crystal	space group	system	theory	remark	result	lab value
orthorhombic calcium chloride	Pnnm	-1.2% equibiaxial strain in (010)	PBE	-	unit-cell parameter a 6.324 Å; lattice constant c 4.146 Å	CaCl2 (Pnnm): a = 6.261, b = 6.429, c = 4.167 Å (298 K, X-ray powder diffraction, on the paper's own axes)
monoclinic InGaAlN3	Cm	Cm configuration, 71% heteroatomic pairs	PBEsol	-	unit-cell parameter a 10.84 Å; lattice constant b 3.247 Å; lattice constant c 4.622 Å; volumetric mass density 5.724 g/cm³; average nearest-neighbour interatomic distance 1.942 Å	-
Co3Pd3In2Bi2	Pmm2	-	PBEsol	-	unit-cell parameter a 4.385 Å; lattice constant b 5.299 Å; lattice constant c 7.612 Å; volumetric mass density 10.74 g/cm³; average nearest-neighbour interatomic distance 2.528 Å	-
hexagonal Hf9Mn4P	P63/mmc	-	PBE	-	unit-cell parameter a 8.384 Å; lattice constant c 8.341 Å	-
trigonal TiWN	P3m1	-	PBEsol	-	unit-cell parameter a 2.981 Å; lattice constant c 4.656 Å; volumetric mass density 11.39 g/cm³; average nearest-neighbour interatomic distance 2.075 Å	-
rhombohedral zinc metasilicate (ZnSiO3)	R3m	-	r2SCAN+D3(BJ)	-	unit-cell parameter a 2.890 Å; lattice constant c 21.18 Å; volumetric mass density 4.601 g/cm³; average nearest-neighbour interatomic distance 1.838 Å	ZnSiO3 (ilmenite, R-3): density = 5.253 g/cm³ (X-ray density, powder X-ray diffraction)
tetragonal ScGeSe2I	I-4m2	-	PBEsol	-	unit-cell parameter a 4.214 Å; lattice constant c 16.53 Å; volumetric mass density 4.552 g/cm³; average nearest-neighbour interatomic distance 2.665 Å; d_min(Se–first shell) 2.550 Å; maximum first-shell bond length around selenium 2.696 Å	-
Sr2ZnMoO6	Fm-3m	at 2 GPa	PBEsol	doubtful	unit-cell parameter a 7.865 Å; volumetric mass density 5.906 g/cm³; average Zn-site bond length (6 nearest neighbors) 2.033 Å	-
orthorhombic Sn2SiGe3	Imm2	-	PBEsol	-	unit-cell parameter a 4.171 Å; lattice constant b 4.191 Å; lattice constant c 17.86 Å; volumetric mass density 5.142 g/cm³; average nearest-neighbour interatomic distance 2.520 Å; d_min(Ge–first shell) 2.462 Å	-
orthorhombic ordered Sn0.5Ge0.5O2	Cmmm	-	PBE	-	unit-cell parameter a 6.527 Å; lattice constant b 6.645 Å; lattice constant c 3.087 Å; volumetric mass density 6.334 g/cm³; average nearest-neighbour interatomic distance 1.952 Å; d_min(Ge–first shell) 1.909 Å	-
tetragonal HfTiVN3	I4mm	-1% equibiaxial strain in (001)	PBEsol	-	unit-cell parameter a 3.001 Å; lattice constant c 12.98 Å; volumetric mass density 9.070 g/cm³; average nearest-neighbour interatomic distance 2.054 Å; d_min(Ti–first shell) 1.999 Å; maximum first-shell bond length around titanium 2.305 Å	-
CuGe2SnO5	P3m1	+1.5% biaxial strain in the (0001) plane	rev-vdW-DF2	-	unit-cell parameter a 3.221 Å; lattice constant c 14.90 Å; volumetric mass density 5.053 g/cm³; average nearest-neighbour interatomic distance 2.037 Å; d_min(O–first shell) 1.861 Å; maximum first-shell bond length around oxygen 2.131 Å	-
Ru2CoCu	Pmm2	-	PBEsol	-	unit-cell parameter a 2.616 Å; lattice constant b 4.175 Å; lattice constant c 4.486 Å; volumetric mass density 11.00 g/cm³; average nearest-neighbour interatomic distance 2.553 Å	-
trigonal ordered MoS0.25Se1.75	P3m1	-1% equibiaxial strain in (0001)	PBE+D3(BJ)	-	unit-cell parameter a 3.228 Å; lattice constant c 25.39 Å; volumetric mass density 7.018 g/cm³; average nearest-neighbour interatomic distance 2.501 Å; d_min(Mo–first shell) 2.408 Å; maximum first-shell bond length around molybdenum 2.527 Å	-
orthorhombic GaAlNP	Pmm2	uniaxial [100] strain of -1%	PBE	-	unit-cell parameter a 3.475 Å; lattice constant b 3.572 Å; lattice constant c 4.976 Å; volumetric mass density 3.809 g/cm³; average nearest-neighbour interatomic distance 2.078 Å; d_min(N–first shell) 1.966 Å	-
orthorhombic NbWO4	Cmmm	-	PBEsol	-	unit-cell parameter a 6.982 Å; lattice constant b 7.043 Å; lattice constant c 2.765 Å; volumetric mass density 8.323 g/cm³; average nearest-neighbour interatomic distance 1.991 Å	-
monoclinic BaCoAlF7	C2/c	-	PBE+U	-	unit-cell parameter a 9.415 Å; lattice constant b 9.408 Å; lattice constant c 7.384 Å; ∠(a, c) of the conventional cell 122.4 deg	-
trigonal ordered Hg0.5Zn0.5Te	P3m1	+1.5% equibiaxial strain in (0001)	PBE	-	unit-cell parameter a 4.593 Å; lattice constant c 7.407 Å; volumetric mass density 6.396 g/cm³; average nearest-neighbour interatomic distance 2.749 Å; d_min(Te–first shell) 2.686 Å; maximum first-shell bond length around tellurium 2.864 Å	-
trigonal PbSi5Ge6	P3m1	-	PBE	-	unit-cell parameter a 4.015 Å; lattice constant c 20.17 Å; volumetric mass density 4.619 g/cm³; average nearest-neighbour interatomic distance 2.455 Å	-
monoclinic Hf2V2Si3Ge	Pm	+1.6% equibiaxial strain in (001)	r2SCAN	-	unit-cell parameter a 5.126 Å; lattice constant b 3.695 Å; lattice constant c 7.019 Å; volumetric mass density 8.183 g/cm³; average nearest-neighbour interatomic distance 2.516 Å; d_min(V–first shell) 2.515 Å	-
Cu5NiSn2	Pmm2	+1.6% uniaxial strain along [010]	PBE	-	unit-cell parameter a 4.331 Å; lattice constant b 5.498 Å; lattice constant c 4.818 Å; volumetric mass density 8.883 g/cm³; average nearest-neighbour interatomic distance 2.634 Å; d_min(Sn–first shell) 2.667 Å	-
rhombohedral In4PAsSb2	R3m	+1% equibiaxial strain in (0001)	PBEsol	-	unit-cell parameter a 4.464 Å; lattice constant c 43.20 Å; volumetric mass density 5.404 g/cm³; average nearest-neighbour interatomic distance 2.662 Å; d_min(In–first shell) 2.550 Å; maximum first-shell bond length around indium 2.825 Å	-
orthorhombic Mg14SnSb	Amm2	+1.2% equibiaxial strain in (001)	PBEsol	-	unit-cell parameter a 10.20 Å; lattice constant b 6.877 Å; lattice constant c 10.53 Å; volumetric mass density 2.611 g/cm³; average nearest-neighbour interatomic distance 3.122 Å; d_min(Sn–first shell) 3.123 Å	-
cubic CeLaRu4	F-43m	-	PBEsol	-	unit-cell parameter a 7.524 Å; volumetric mass density 10.65 g/cm³; average nearest-neighbour interatomic distance 2.810 Å; d_min(Ru–first shell) 2.655 Å; maximum first-shell bond length around ruthenium 2.665 Å	-